Computed values

According to r2SCAN, anatase TiO2 [I41/amd] (+1% biaxial strain in the (001) plane) has a calculated E_gap of 2.44 eV. Experiment gives unstrained TiO2 (anatase, I41/amd) a band gap of 3.2 eV.